Computed values

scheelite-type calcium molybdate | AM05 | G_iso 34.9 GPa | E_iso 90.6 GPa | polycrystalline Poisson's ratio ν 0.299 | elastic constant C11 135 GPa | elastic constant C12 56.2 GPa | elastic constant C13 45.5 GPa; vs expt.: shear modulus = 39.84 GPa (293 K, Hill average from single-crystal elastic constants), Young's modulus = 103 GPa, Poisson's ratio = 0.286 (tetragonal, single crystal, 298 K, Hill average of single-crystal constants, adiabatic, ultrasonic pulse), C11 = 144 GPa (powellite, single crystal, 298 K), C12 = 64.8 GPa (single crystal, 293 K), C13 = 44.8 GPa (single crystal, 293 K)
ZnMn2O4 (I41/amd) | PBE (remark: the highest of several in any direction) | long-wavelength LO phonon frequency ωLO 663 cm-1
NaBa4Sb3O12 (Im-3m, #229) | r2SCAN | static k value 23; vs expt.: static permittivity = 14.8 (cubic, at 1 MHz)
CaTiSiO5 (calcium titanium silicate) (C2/c, #15) | PBE+D3 | bulk modulus B0 128 GPa; vs expt.: bulk modulus = 131.4 GPa (titanite A2/a, isothermal, high-pressure A2/a phase, fit to data above 3.6 GPa, K' fixed at 4, high-pressure X-ray diffraction)
half-Heusler TiCoSb (F-43m) | r2SCAN | cohesive energy E_coh 4.62 eV per atom
wurtzite silver iodide | RPBE | V/N 39 Å^3/atom; vs expt.: volume = 34.03 Å³/atom (diffraction)
rock-salt strontium sulfide | LDA | V/N 26 Å^3/atom; vs expt.: volume = 27.26 Å³/atom (diffraction)
Heusler Rh2MnSn (Fm-3m) | revPBE+D3 | spin magnetic moment of Rh 0.00 μB | spin magnetic moment of Mn 3.69 μB
type-I clathrate Ba4Cu3Ge20 | rVV10 | V/N 24 Å^3/atom; vs expt.: volume = 22.53 Å³/atom (diffraction)
Mo2N (dimolybdenum nitride) (I41/amd, #141) | PBE | heat of formation -0.3 eV per atom; vs expt.: formation enthalpy = -69.61 kJ/mol (powder, 298 K, combustion calorimetry)
ceria (cerium dioxide) (Fm-3m, #225) | vdW-DF3-opt2 (remark: without LO-TO splitting) | top zone-centre optical mode 431 cm-1; vs expt.: highest zone-centre phonon = 464 cm⁻¹ (cubic fluorite, ceramic, 300 K, Raman scattering)
wurtzite aluminum nitride (P63mc, #186) | r2SCAN | V/N 10 Å^3/atom; vs expt.: volume = 10.43 Å³/atom (diffraction)
cubic europium(II) fluoride | revPBE+D3 (remark: without LO-TO splitting) | top zone-centre optical mode 271 cm-1
KH3Se2O6 (potassium trihydrogen selenite) (Pbcn, #60), on the r2SCAN+rVV10 structure | G0W0@r²SCAN | calculated bandgap energy 7.6 eV; vs expt.: optical gap = 4.88 eV (single crystal, 293 K, optical absorption edge)
Mg48Si34O85(OH)62 (Pm) | revPBE+D3 | G_iso 38.7 GPa | E_iso 97.4 GPa | polycrystalline Poisson's ratio ν 0.257 | elastic constant C11 104 GPa | elastic constant C12 17.6 GPa | elastic constant C13 19.9 GPa
cubic magnesium germanide, on the r2SCAN structure | RPA | cohesive energy E_coh 2.58 eV per atom